Computed values

* B5N2P2As [Cm]: SevenNet-l3i5 (machine-learned potential) (remark: doubtful: it relaxed to a cell whose proportions differ from the given one's by over 8%) volume 9.2 Å3/atom
* Ni$_{2}$ScP$_{2}$ [P-3m1]: r2SCAN meta-GGA volume 14.3 Å3/atom
* Hg$_{2}$SeTe [R3m], +3% biaxial strain in the (11-20) plane: HSE06 hybrid DFT volume 33.6 Å3/atom
* GaAsO$_{4}$ [C222$_{1}$]: r2SCAN+D3(BJ)-ATM volume 14.4 Å3/atom [measured: GaAsO4 (P3121): volume 13.63 Å³/atom (293 K, diffraction)]
* BSi$_{2}$P [I-42d], at 2 GPa: PET-MAD-S 1.6 (machine-learned potential) volume 14.9 Å3/atom
* ZnSiF6 [Fm-3m]: SCAN+rVV10 volume 12.5 Å3/atom
* Au$_{2}$NiSc$_{3}$ [P4/mmm]: r2SCAN meta-GGA volume 18.1 Å3/atom
* HgMg$_{2}$Ge [Fm-3m]: r2SCAN meta-GGA volume 19.9 Å3/atom